| crystal | symmetry | case | theory | remark | volume [Å³/atom] | experimental value |
|---|---|---|---|---|---|---|
| Mg3B2MnO8 | Pmc21 | - | PBE+U | - | 9.7 | - |
| orthorhombic Hf₂Zr₂NbC₃N₂ | Imm2 | - | PET-OMat-S (machine-learned potential) | - | 12.2 | - |
| rhombohedral B₂NP | R3m | - | PET-MAD-S 1.6 (machine-learned potential) | - | 8.8 | - |
| γ-CuCl | - | - | r2SCAN meta-GGA | - | 19.2 | volume 19.90 Å³/atom (diffraction) |
| tetragonal NiFe | P4/mmm | - | DFT (PBE) | - | 11.3 | - |
| NdFeO3 | Pm-3m | at 10 GPa | DFT (PBEsol) | not the ground state | 10.2 | NdFeO3 (Pnma) at ambient pressure: volume 11.82 Å³/atom (293 K, diffraction) |
| monoclinic TaNb₅AsP₅ | Cm | (010) biaxial strain, ε = +0.75% | PET-MAD-S 1.6 (machine-learned potential) | - | 16.3 | - |
| Li2MgPb | Fm-3m | - | DFT (PBEsol) | - | 19.1 | volume 19.49 Å³/atom (diffraction) |
| tetragonal InLiO | P4/mmm | - | SevenNet-l3i5 (machine-learned potential) | - | 13.5 | - |
| rhombohedral In₅Cl₉ | R3̄c | (0001) biaxial strain, ε = -2.4% | PET-OMAD-S (machine-learned potential) | - | 26.1 | unstrained In5Cl9 (R-3c): volume 28.01 Å³/atom (diffraction) |
| cubic BaSnO3 | Pm-3m | -0.5% uniaxial strain along [001] | DFT (PBEsol) | - | 14.0 | unstrained BaSnO3 (Pm-3m): volume 13.87 Å³/atom (diffraction) |
| monoclinic PbMg₅S₂Se₄ | Cm | - | MACE-MPA-0 (machine-learned potential) | - | 27.8 | - |
| hexagonal ZnTe | P6₃mc | (0001) biaxial strain, ε = +1.6% | PBE+D3(BJ) | - | 28.6 | unstrained ZnTe (P63mc): volume 27.59 Å³/atom (diffraction) |
| TiMoRu2 | P4/mmm | - | DFT (PBE) | - | 14.8 | - |
| hexagonal W₅Ge₃ | P6₃/mcm | (101̄0) biaxial strain, ε = +1% | SevenNet-0 (machine-learned potential) | - | 15.8 | - |
| monoclinic Hf₄Zr₂NbN₇ | C2/m | +1.5% uniaxial deformation along [001] | DFT (PBE) | - | 11.8 | - |
| trigonal Y₂O₂Se | P3̄m1 | -1% uniaxial deformation along [0001] | DFT (PBEsol) | - | 16.7 | - |
| monoclinic AlBN₂ | C2/m | - | DFT-LDA | - | 10.4 | - |
| Ge3ZrO8 | Cmmm | - | r2SCAN meta-GGA | - | 9.9 | - |
| orthorhombic tridymite (SiO2) | C2221 | +2% uniaxial strain along [001] | Tersoff (force field) | - | 15.9 | unstrained SiO2 (C2221): volume 15.08 Å³/atom (diffraction) |
| orthorhombic MgZnSiO₄ | Imma | (001) biaxial strain, ε = +0.8% | rigid-ion Morse (force field) | - | 10.0 | - |
| monoclinic Ni₂Cu₅ | C2/m | - | EAM (force field) | - | 11.7 | - |
| bcc Fe | Im3̄m | - | r2SCAN meta-GGA | - | 11.8 | volume 11.76 Å³/atom (298 K, diffraction) |
| Mg2Cd4Se3Te3 | P3m1 | - | DFT (PBEsol) | - | 30.4 | - |
| monoclinic ordered Hf₁.₅Zr₀.₅N | Cc | - | DFT (PBE) | - | 15.7 | - |
| orthorhombic Bi₂Al₄O₉ | Pbam | - | DFT (PBEsol) | - | 11.9 | volume 11.91 Å³/atom (300 K, diffraction) |
| trigonal In₅AlN₆ | P3m1 | - | PBEsol+D3 | - | 14.8 | - |
| monoclinic VPtTe₄ | P2/m | (001) biaxial strain, ε = -1% | PBE+D3(BJ) | - | 24.3 | - |
| hcp Ag | P6₃/mmc | - | DFT-LDA | - | 16.1 | volume 17.81 Å³/atom (diffraction) |
| monoclinic NaCo₅O₃F₅ | Cm | +1.5% uniaxial deformation along [010] | DFT (PBE) | not the ground state | 11.8 | - |
| wurtzite AlAs | P6₃mc | - | r2SCAN meta-GGA | - | 22.9 | AlAs (F-43m): volume 22.67 Å³/atom (diffraction) |
| tetragonal KNbO₃ | P4mm | (001) biaxial strain, ε = -0.8% | PET-OMat-S (machine-learned potential) | - | 13.8 | unstrained KNbO3 (P4mm): volume 12.98 Å³/atom (diffraction) |